Computed values

tungsten zinc carbide W2ZnC (R-3m, #166) by PBEsol → atomic volume 12.8 Å³ per atom
iron potassium selenide Fe2KSe2 (I4/mmm, #139) by PBEsol → atomic volume 19.8 Å³ per atom
indium gallium copper oxide InGaCuO4 (R3m, #160) by r2SCAN+D3(BJ) → atomic volume 11.4 Å³ per atom
ε-Ni3N, +1% uniaxial deformation along [1-100] by r2SCAN → atomic volume 9.6 Å³ per atom
bcc La by HSE06 → atomic volume 39.4 Å³ per atom [lab value: La (Fm-3m): volume = 37.03 Å³/atom (diffraction)]
barium zirconium titanium oxide Ba3ZrTi2O9 (Cmmm, #65), at 6 GPa by vdW-DF3-opt1 → atomic volume 12.9 Å³ per atom
CaPb3Ge2O8 (C2), +0.5% uniaxial strain along [010] by PBEsol → atomic volume 15.1 Å³ per atom
AgTeS2 (Pmn2_1, #31) by PBEsol → atomic volume 23.1 Å³ per atom
indium gallium aluminum nitride In2GaAlN4 (Amm2, #38) by r2SCAN-L → atomic volume 13.2 Å³ per atom
molybdenum nitride MoN (P6_3/mmc, #194) by MS2 → atomic volume 10.0 Å³ per atom [lab value: MoN (P63mc): volume = 10.01 Å³/atom (diffraction)]
magnesium boride MgB4 (Pnma, #62), (001) in-plane biaxial strain of +2.4% by PET-OMat-S (machine-learned potential) → atomic volume 9.3 Å³ per atom [lab value: unstrained MgB4 (Pnma): volume = 9.04 Å³/atom (diffraction)]
CBrN (P4/nmm, #129) by r2SCAN+D3(BJ) → atomic volume 22.6 Å³ per atom
orthorhombic antiperovskite Sr3SiO, (001) in-plane biaxial strain of +1.2% by MACE-MPA-0 (machine-learned potential) → atomic volume 26.1 Å³ per atom [lab value: unstrained Sr3SiO (Pnma): volume = 25.54 Å³/atom (diffraction)]
Zr2FeIr2CoAl2 (P-4m2, #115), +1% uniaxial deformation along [001] by PET-OMat-S (machine-learned potential) → atomic volume 15.1 Å³ per atom
NbSn2S5Se (P3m1, #156), -1.5% uniaxial deformation along [11-20] by r2SCAN+rVV10 → atomic volume 22.1 Å³ per atom
CS2 (Pbcn, #60) by r2SCAN+D3(BJ) → atomic volume 26.3 Å³ per atom
Fe3CoPdMn intermetallic (P3m1, #156) by PBEsol → atomic volume 11.9 Å³ per atom
CTe2 (Pbcn, #60), (001) in-plane biaxial strain of -2.4% by HSE06+D3 → atomic volume 37.5 Å³ per atom
Mg3Hg3Se4Te2 (P3m1) by LDA → atomic volume 28.6 Å³ per atom
Ta2Nb3Pd intermetallic (Cmmm, #65) by MACE-MPA-0 (machine-learned potential) → atomic volume 17.7 Å³ per atom
CaSnO3 (R-3) by rigid-ion Morse (force field) → atomic volume 13.4 Å³ per atom [lab value: volume = 13.29 Å³/atom (diffraction)]
Ga5Al2As5Sb2 (R3m) by SG4 → atomic volume 24.3 Å³ per atom
niobium cadmium iodide NbCdI4 (C2/m, #12) by rev-vdW-DF2 (remark: doubtful: the cells may be in different spin or electronic states, so their differences needn't come from the stated change) → atomic volume 33.7 Å³ per atom
C6H9N3S2 (P21) by rVV10 (remark: doubtful: the cell isn't fully relaxed) → atomic volume 11.6 Å³ per atom
Cr (Pm-3n, #223) by rSCAN → atomic volume 11.3 Å³ per atom [lab value: Cr (Im-3m): volume = 11.99 Å³/atom (diffraction)]
lanthanum aluminum carbide LaAlC (Cmcm, #63) by PET-MAD-S 1.6 (machine-learned potential) → atomic volume 18.5 Å³ per atom
barium zirconium palladium antimonide BaZrPd2Sb2 (P-3m1, #164) by MACE-MPA-0 (machine-learned potential) → atomic volume 25.2 Å³ per atom
SrSi2-type BaSi2, at 1.5 GPa by r2SCAN → atomic volume 24.8 Å³ per atom [lab value: BaSi2 (P-3m1) at ambient pressure: volume = 25.20 Å³/atom (diffraction)]
Zr10CrW (P-1) by PBEsol → atomic volume 20.6 Å³ per atom
ZrSPo (Pnma, #62), +1% uniaxial deformation along [100] by vdW-DF2 → atomic volume 32.1 Å³ per atom
TaSn4S6Se4 (P3m1, #156) by r2SCAN+D3(BJ) → atomic volume 23.5 Å³ per atom
scandium uranium cobalt germanide Sc3UCo6Ge2 (P3m1, #156), (0001) in-plane biaxial strain of +3% by PBEsol → atomic volume 14.2 Å³ per atom